First-principles data

Sr3GeN3 (R-3)
functional: DFT (r2SCAN)
mean atomic volume: 18.9 A^3/atom

Sc3ZnC (Imma)
functional: DFT (r2SCAN)
formation energy per atom: -0.53 eV per atom

stillwellite-type barium borophosphate
functional: r2SCAN+rVV10
mean atomic volume: 12.7 A^3/atom
expt.: volume = 12.75 Å³/atom (diffraction)

(01-12)-oriented BaAl<sub>2</sub>Sb<sub>2</sub>O<sub>7</sub> surface (R32)
functional: DFT (r2SCAN)
surface formation energy: 0.87 J/m2

Hf<sub>2</sub>Te (C2/m)
functional: DFT (r2SCAN)
r.m.s. velocity on the Fermi surface: 2.67 10⁵ m/s
a-axis plasma frequency: 1.58 eV
b-axis plasma frequency: 2.88 eV
unscreened plasma frequency along c: 1.68 eV

Ba<sub>3</sub>Hf<sub>2</sub>O<sub>7</sub> (I4/mmm), temperature: 900, bands: hse06, doping: 19
functional: Boltzmann transport at a constant relaxation time (r2SCAN's bands fitted to HSE06's, with spin-orbit coupling)
CRTA Seebeck coefficient α at n<sub>h</sub> = 10¹⁹ cm⁻³ and T = 900 K: 664 μV/K
conductivity mass of holes (p = 10¹⁹ cm⁻³, T = 900 K): 4.70 m_0
Fermi surface complexity factor at a hole concentration of 10¹⁹ cm⁻³ and 900 K: 1.4
p-type PF_max (900 K, τ = 10 fs): 41.4 μW/(cm K²)
p-type PF_max (best axis, 900 K, τ = 10 fs): 43.6 μW/(cm K²)
thermoelectric power factor (PF) anisotropy ratio, best/worst axis, with hole doping optimised for the best axis (T = 900 K): 1.1

Ag2HgGeTe4 (I-42m), temperature: 300
functional: Boltzmann equation in r2SCAN+rVV10
remark: without scattering by electrons
κ<sub>l</sub>,avg (300 K, phonon BTE, r2SCAN): 0.53 W/(m·K)
lattice contribution to the thermal conductivity along the least conducting axis at room temperature, calculated by solving the BTE with the r²SCAN functional: 0.51 W/(m·K)
κ<sub>L</sub>,max/κ<sub>L</sub>,min at room temperature (r2SCAN, BTE): 1.05

SiSe (Cmc21)
functional: r2SCANh
static relative permittivity: 9.0

sodium sulfate-II
functional: r2SCAN+rVV10
mean atomic volume: 12.1 A^3/atom
expt.: Na2SO4 (Cmcm): volume = 12.57 Å³/atom (diffraction)

AgZn<sub>2</sub>AlSe<sub>4</sub> (I-4)
functional: DD-RSH-CAM with spin-orbit coupling
theoretical excess of the smallest direct bandgap over the fundamental bandgap at the DD-RSH-CAM level: 0.00 eV

LaTh<sub>3</sub>Sb<sub>4</sub> (Cmmm)
functional: r2SCAN+rVV10
mean atomic volume: 32.7 A^3/atom

Rb<sub>3</sub>Mn<sub>2</sub>Cl<sub>7</sub> (I4/mmm)
functional: r2SCAN+DMFT at 600 K with no U on the anions
threshold energy hν for an absorption coefficient of 5 per μm (insulator, DMFT): 5.3 eV
DMFT solar absorptance of a 200 nm film: 0.0 %
DMFT absorption coefficient at 633 nm: 0.0 per μm
reflectance at a wavelength of 633 nm from dynamical mean-field theory: 7 %
energy gap of the paramagnetic state in the DFT+DMFT calculation of optical properties: 3.9 eV

BaTe<sub>3</sub>O<sub>7</sub> (P2<sub>1</sub>/c)
functional: r2SCAN with the gap of HSE06, with independent particles
largest principal refractive index in the long-wavelength limit: 2.10
effective single-oscillator energy: 7.8 eV

Zn<sub>2</sub>GeSe<sub>4</sub> (I-42m)
functional: G₀W₀@r2SCAN (with r2SCAN's spin-orbit coupling added)
theoretical G0W0+SOC direct band gap: 2.75 eV
theoretical E<sub>g</sub>,dir − E<sub>g</sub> (G0W0+SOC): 0.00 eV

(11-2)-oriented Ce<sub>5</sub>Hf<sub>2</sub>O<sub>12</sub> surface (C2/m)
functional: DFT (r2SCAN)
surface formation energy: 0.87 J/m2

praseodymium gallate (PrGaO<sub>3</sub>) (R-3c)
functional: DFT (r2SCAN)
r2SCAN-calculated ε<sub>inf</sub>: 4.56